At the r2SCAN+rVV10 level, C21H14FIO2S (P-1) shows a sulfur 3p occupation number per atom of 2.7, an occupied S 3p band centre relative to the VBM of -5.45 eV, an iodine 5p occupation number per atom of 5.0, an occupied I 5p band centre relative to the VBM of -2.08 eV, a fluorine 2p occupation number per atom of 5.3 and an occupied F 2p band centre relative to the VBM of -6.44 eV.

According to r²SCAN, B6C3ScU2 (P6/mmm) has a nearest-neighbour B–C distance of 1.49 Å, a nearest-neighbour Sc–B distance of 2.47 Å and a nearest-neighbour U–C distance of 2.55 Å.

According to r²SCAN, Ge2PtTi2 (C2/m) has an interband contribution to ε_2 at 0.5 eV of 62, an interband contribution to ε_2 at 0.75 eV of 47, an interband contribution to ε_2 at 1 eV of 36, an interband contribution to ε_2 at 1.25 eV of 30, an interband contribution to ε_2 at 1.5 eV of 27 and an interband contribution to ε_2 at 2 eV of 21.

According to r2SCAN+U+rVV10, F8MgNi3 (R-3m) has a nearest-neighbour Mg–F distance of 2.00 Å and a nearest-neighbour Ni–F distance of 2.02 Å.

According to r²SCAN, C2GaSbTi4 (P-6m2) has a product of resistivity and electron mean free path along the least favourable axis of 62.4 ×10⁻¹⁶ Ω m².

At the r²SCAN level, AuPdRh2Sc4 (R-3m) shows a scandium 3d occupation number per atom of 1.8, an occupied Sc 3d band center relative to the Fermi level of -2.54 eV, a rhodium 4d occupation number per atom of 8.5, an occupied Rh 4d band center relative to the Fermi level of -2.65 eV, a palladium 4d occupation number per atom of 9.3 and an occupied Pd 4d band center relative to the Fermi level of -3.85 eV.

At the r²SCAN level, Er3NiSi3 (C2/m) shows a compression modulus of 107 GPa.

According to r²SCAN, CrP4V (Cm) has a maximum sphere-projected spin moment of 0.63 μB.

At the r2SCAN+rVV10 level, OsBr2Cl8 (C2/m) shows a mean atomic volume of 28 Å^3/atom.

At the r²SCAN level, Co2NiZn8 (Immm) shows a Fermi-level DOS projected onto Co 3d orbitals (per eV per Co atom) of 0.46, a Fermi-level DOS projected onto Ni 3d orbitals (per eV per Ni atom) of 0.33 and a Fermi-level DOS projected onto Zn 3d orbitals (per eV per Zn atom) of 0.006.

At the r²SCAN level, P2S3 (P21/c) shows a r2SCAN band gap before spin-orbit correction of 2.45 eV.

At the HSE level, AuSb2F12 (P-1) shows a maximum magnitude of the atomic-sphere moment μ(Au) of 0.64 μB.

At the r²SCAN level, Fe3Nb2Ni (R-3m) shows a C11 of 292 GPa, a C12 of 114 GPa, a C13 of 115 GPa, a C33 of 351 GPa, a C44 of 64.1 GPa and a C14 of 14.2 GPa.

At the r2SCAN+rVV10 shifted to the HSE06 gap level, BiBr4Li (C2/m) shows an index of refraction at 589 nm along a principal axis tilted 41° from a of 2.27, a refractive index at 589 nm for light polarized along b of 2.33 and a refractive index at 589 nm at 12° to the c axis of 2.39.

At the r2SCAN+U level, CaCu2F9Rb3 (C2) shows an E_f of -2.8 eV/atom.

At the r²SCAN level, Cr2NiIr (P4/mmm) shows a volume dependence of the magnetic moment, ∂ln m/∂ln V of 1.68 and a K of 196 GPa.

According to r²SCAN, Ta2MoCr (P4/mmm) has an average net Bader charge per Ta atom of 0.44 e, an average net Bader charge per Mo atom of -0.62 e and an average net Bader charge per Cr atom of -0.25 e.

According to r²SCAN, VRh5Zn4 (P4/mmm) has a bare conduction-electron plasma energy E_p of 4.64 eV, a smallest principal Drude plasma energy ħω_p of 3.56 eV, a −ε_1/ε_2 at 633 nm of 0.08, a solar absorptivity of the opaque material of 39 %, a daylight transmittance of a 10 nm film of 22 % and a spectral width of the indefinite-permittivity range of 0.00 eV.

At the HSE level, SrCu3Mn4O12 (Im-3) shows a calculated smallest direct band-gap energy E_g,dir of 1.98 eV.

Measurements on Zr0.5Ti0.5O2 (alloy, Pbcn) find a band gap of 3.65 eV (diffuse reflectance at room temperature). According to HSE, ordered Zr0.5Ti0.5O2 (C2/m) has a calculated E_gap of 4.7 eV.

At the r²SCAN level, Fe3Ga4Zr2 (Fmmm) shows a Fermi-level DOS projected onto Zr 4d orbitals (per eV per Zr atom) of 0.57, a Fermi-level DOS projected onto Fe 3d orbitals (per eV per Fe atom) of 0.29, a Fermi-level DOS projected onto Ga 4s orbitals (per eV per Ga atom) of 0.027 and a Fermi-level DOS projected onto Ga 4p orbitals (per eV per Ga atom) of 0.19.

According to r2SCAN+rVV10, C14H13N3OS (P-1) has a mean atomic volume of 10 Å^3/atom.

According to r²SCAN, AgIn14Mg (P4/mmm) has an interband contribution to ε_2 at 3 eV of 4.2 and an interband contribution to ε_2 at 5 eV of 1.0.

At the r2SCAN shifted to the HSE06 gap + spin-orbit coupling level, TlPbI3 (thallium lead triiodide) (Cmcm) shows a refractive index n along [100] at λ = 589 nm of 3.14, a refractive index at 589 nm for light polarized along b of 2.96 and a refractive index for 589 nm light polarised parallel to the c-axis of 3.02.

According to HSE, H4NO8V3 (P21/m) has a calculated E_gap of 3.5 eV.

At the r2SCAN+rVV10 level, C17H17NO2S (P21) shows an electron effective mass along a of 1.6 m₀, an electron effective mass along b of 5.4 m₀ and an out-of-plane (⊥ ab) electron effective mass m* of 12 m₀.

At the r²SCAN level, Y6PtCu5 (Cmmm) shows an interband contribution to ε_2 at 0.5 eV of 67, an interband contribution to ε_2 at 0.75 eV of 44, an interband contribution to ε_2 at 1 eV of 27, an interband contribution to ε_2 at 1.25 eV of 15, an interband contribution to ε_2 at 1.5 eV of 8.6 and an interband contribution to ε_2 at 2 eV of 5.8.

According to r²SCAN, Ru12Si7Zr2 (P-6) has a mean Zr Bader volume of 14.2 Å^3, a mean Ru Bader volume of 16.5 Å^3 and a mean Si Bader volume of 10.5 Å^3.

At the r²SCAN level, CdNa2S4Si (I-4) shows a hull distance of 20 meV/atom, a crystal binding energy relative to isolated atoms of 3.54 eV/atom and a density ρ of 2.71 g/cm³.

According to r²SCAN, FeZn2Ga (I4/mmm) has a nearest-neighbour Fe–Ga distance of 2.55 Å and a d_NN(Zn–Zn) of 2.55 Å.

According to HSE, CoO6RuYb2 (P-1) has a calculated smallest direct band-gap energy E_g,dir of 1.80 eV.

According to r²SCAN, Y3Zn4Si2 (C2/m) (remark: metallic, and in good metals electrons carry most of the heat) has a bulk/shear modulus ratio of 1.53, a longitudinal sound velocity of 5.34 km/s, a transverse elastic wave velocity v_t of 3.16 km/s, a mean sound speed of 3.50 km/s, a Debye temperature θ_D of 386 K and a minimum lattice thermal conductivity of 0.89 W/(m K).